DFT results

Q: What does MS1 give for rubidium hydride (R3m, No. 160)?
A: The volume is 27.8 Å³/atom.
In experiments on RbH (Fm-3m), the volume is 27.35 Å³/atom (298 K, diffraction).

Task: estimate the GGA-PBEsol result for SrCu2O3 (Pmmn, No. 59) (uniaxial strain ε = -1.5% along [001]).
Answer: volume 12.8 Å³/atom